Calculations on Nb2O5 (niobium oxide) (Pmm2) ((001) in-plane biaxial strain of +1.5%) with GGA-PBE yield a lattice constant a of 3.896 Å, a lattice constant b of 7.526 Å, a lattice constant c of 6.172 Å, a density of 4.877 g/cm³, a mean distance to the nearest neighbour of 1.941 Å and a shortest distance from O to its first shell of neighbours of 1.899 Å. When unstrained Nb2O5 (phase not stated) is measured, the density is 4.47 g/cm³ (given as specific gravity).
Calculations on WMoSe2Te2 (P3m1) with PBE+D3(BJ) yield a lattice constant a of 3.387 Å, a lattice constant c of 13.20 Å, a density of 8.770 g/cm³ and a mean distance to the nearest neighbour of 2.600 Å.
Calculations on Sr2TiIrO6 (I4/m) with GGA-PBE yield a lattice constant a of 5.582 Å, a lattice constant c of 7.926 Å, a density of 6.876 g/cm³ and a mean distance to the nearest neighbour of 2.106 Å.
Calculations on Cd3ZnSe4 (P3m1) with GGA-PBEsol yield a lattice constant a of 4.207 Å, a lattice constant c of 13.87 Å, a density of 5.614 g/cm³ and a mean distance to the nearest neighbour of 2.558 Å.
With GGA-PBE, we obtain for L1₁-ordered PtCu (uniaxially strained by +2% along [0001]) a lattice constant a of 2.723 Å, a lattice constant c of 13.26 Å, a density of 15.13 g/cm³, a mean distance to the nearest neighbour of 2.712 Å, a shortest distance from Cu to its first shell of neighbours of 2.712 Å and a longest distance from Cu to its first shell of neighbours of 2.723 Å. When unstrained PtCu (hongshiite, R-3m) is measured, the density is 15.63 g/cm³. When unstrained PtCu (L1_1 (rhombohedral, ordered), R-3m) is measured, a = 2.7, c = 12.9 Å.
With GGA-PBE, we obtain for Li8VO6 (R-3) (+2% biaxial strain in the (0001) plane) a lattice constant a of 5.475 Å, a lattice constant c of 14.78 Å, a density of 2.628 g/cm³, a mean distance to the nearest neighbour of 1.951 Å, a shortest distance from Li to its first shell of neighbours of 1.916 Å and a longest distance from Li to its first shell of neighbours of 2.510 Å.
Calculations on ZrCo2P12 (zirconium cobalt phosphide) (C2/c) with GGA-PBE yield a lattice constant a of 16.77 Å, a lattice constant b of 5.761 Å, a lattice constant c of 10.88 Å and a β of the conventional cell of 117.9 °.
Calculations on Cr3Si-type Nb3Pt (pressure: 4 GPa) with GGA-PBEsol yield a lattice constant a of 5.097 Å, a density of 11.88 g/cm³, a mean distance to the nearest neighbour of 2.624 Å, a shortest distance from Pt to its first shell of neighbours of 2.849 Å, a longest distance from Pt to its first shell of neighbours of 2.849 Å and a change in volume of -1.710 %. As measured, Nb3Pt (A15, Pm-3n) at ambient pressure has a = 5.155 Å. As measured, Nb3Pt (Pm-3n) at ambient pressure has a density of 11.5 g/cm³.
Calculations on Mn4GaAlB4 (manganese gallium aluminum boride) (Cmmm) with GGA-PBEsol yield a lattice constant a of 2.882 Å, a lattice constant b of 11.01 Å, a lattice constant c of 5.601 Å, a density of 6.719 g/cm³ and a mean distance to the nearest neighbour of 1.993 Å.
With r²SCAN, we obtain for In3AlN4 (Pm) a lattice constant a of 5.552 Å, a lattice constant b of 3.417 Å, a lattice constant c of 5.969 Å, a density of 6.268 g/cm³, a mean distance to the nearest neighbour of 2.021 Å and a β of the conventional cell of 90.23 °.
With r²SCAN, we obtain for Mo6C5 (molybdenum carbide) (C2/m) a lattice constant a of 5.363 Å, a lattice constant b of 9.375 Å, a lattice constant c of 5.310 Å, a density of 8.406 g/cm³, a mean distance to the nearest neighbour of 2.065 Å and a β of the conventional cell of 109.8 °.
Calculations on α-Hf (uniaxially strained by +1% along [11-20]) with r²SCAN yield a lattice constant a of 3.193 Å, a lattice constant c of 5.022 Å, a density of 13.28 g/cm³, a mean distance to the nearest neighbour of 3.117 Å, a shortest distance from Hf to its first shell of neighbours of 3.117 Å and a longest distance from Hf to its first shell of neighbours of 3.225 Å. When unstrained Hf (P63/mmc) is measured, a = 3.19 Å (experimental value quoted from Kittel and Donohue) and the density is 13.28 g/cm³ (298 K, from structural data).
Calculations on AuAlMn2O6 (gold aluminum manganese oxide) (Pmm2) (pressure: 5 GPa) with GGA-PBEsol yield a lattice constant a of 3.231 Å, a lattice constant b of 8.775 Å, a lattice constant c of 3.677 Å, a density of 6.848 g/cm³, a mean distance to the nearest neighbour of 1.883 Å and a mean distance from the Mn site to its 5 nearest neighbours of 1.888 Å.
With GGA-PBE, we obtain for Zn5S2Se3 (I-4m2) a lattice constant a of 3.970 Å, a lattice constant c of 28.04 Å, a density of 4.719 g/cm³ and a mean distance to the nearest neighbour of 2.414 Å.
Calculations on MoSSe (P-6m2) with rev-vdW-DF2 yield a lattice constant a of 3.232 Å, a lattice constant c of 12.67 Å, a density of 5.995 g/cm³, a mean distance to the nearest neighbour of 2.476 Å, a shortest distance from S to its first shell of neighbours of 2.425 Å and a longest distance from S to its first shell of neighbours of 2.425 Å.
With GGA-PBEsol, we obtain for ScNiO3 (P4mm) (at 6 GPa) a lattice constant a of 3.546 Å, a lattice constant c of 3.969 Å, a density of 5.044 g/cm³, a mean distance to the nearest neighbour of 1.887 Å, a shortest distance from O to its first shell of neighbours of 1.801 Å and a longest distance from O to its first shell of neighbours of 1.888 Å.
Calculations on MoO3 (Cmcm) (-0.8% biaxial strain in the (010) plane) with rev-vdW-DF2 yield a lattice constant a of 3.738 Å, a lattice constant b of 14.59 Å, a lattice constant c of 3.717 Å, a density of 4.716 g/cm³, a mean distance to the nearest neighbour of 1.797 Å and a shortest distance from Mo to its first shell of neighbours of 1.679 Å. When unstrained MoO3 (molybdite, orthorhombic, Pnma) is measured, the density is 4.692 g/cm³ (294 K).
With GGA-PBE, we obtain for Ta2NbAsO10 (Amm2) a lattice constant a of 7.023 Å, a lattice constant b of 7.034 Å, a lattice constant c of 9.276 Å, a density of 4.999 g/cm³, a mean distance to the nearest neighbour of 1.822 Å and a shortest distance from O to its first shell of neighbours of 1.718 Å.
With GGA-PBE, we obtain for TiSi2TaC4 (P3m1) (uniaxially strained by +3% along [0001]) a lattice constant a of 3.209 Å, a lattice constant c of 11.13 Å, a density of 5.570 g/cm³, a mean distance to the nearest neighbour of 1.972 Å, a shortest distance from Ti to its first shell of neighbours of 2.025 Å and a longest distance from Ti to its first shell of neighbours of 2.156 Å.
Calculations on 6H-SiC (P6_3mc) ((0001) in-plane biaxial strain of -1%) with GGA-PBEsol yield a lattice constant a of 3.050 Å, a lattice constant c of 15.15 Å, a density of 3.274 g/cm³, a mean distance to the nearest neighbour of 1.872 Å, a shortest distance from C to its first shell of neighbours of 1.871 Å and a longest distance from C to its first shell of neighbours of 1.892 Å. In experiments on unstrained SiC (6H, P63mc), a = 3.081, c = 15.092 Å. In experiments on unstrained SiC (α (6H), P63mc), the density is 3.2 g/cm³.
Calculations on MgZnSe2 (magnesium zinc selenide) (P3m1) (uniaxially strained by -0.5% along [1-100]) with GGA-PBE yield a lattice constant a of 4.133 Å, a lattice constant c of 6.794 Å, a density of 4.076 g/cm³, a mean distance to the nearest neighbour of 2.511 Å, a shortest distance from Se to its first shell of neighbours of 2.485 Å and a longest distance from Se to its first shell of neighbours of 2.608 Å.
With GGA-PBE, we obtain for Ba2CaTi3O9 (barium calcium titanium oxide) (Amm2) ((001) in-plane biaxial strain of -0.75%) a lattice constant a of 3.909 Å, a lattice constant b of 5.659 Å, a lattice constant c of 17.36 Å, a density of 5.210 g/cm³, a mean distance to the nearest neighbour of 2.036 Å and a shortest distance from O to its first shell of neighbours of 1.832 Å.
Calculations on Sr2HfRuO6 (strontium hafnium ruthenium oxide) (I4/m) with GGA-PBE yield a lattice constant a of 5.685 Å, a lattice constant c of 8.131 Å, a density of 6.960 g/cm³, a mean distance to the nearest neighbour of 2.138 Å, a shortest distance from O to its first shell of neighbours of 2.000 Å and a longest distance from O to its first shell of neighbours of 2.066 Å.
With GGA-PBE, we obtain for Mn6Ni16Si7 G-phase a lattice constant a of 11.07 Å. In the lab, it shows a = 11.154 Å (diffraction).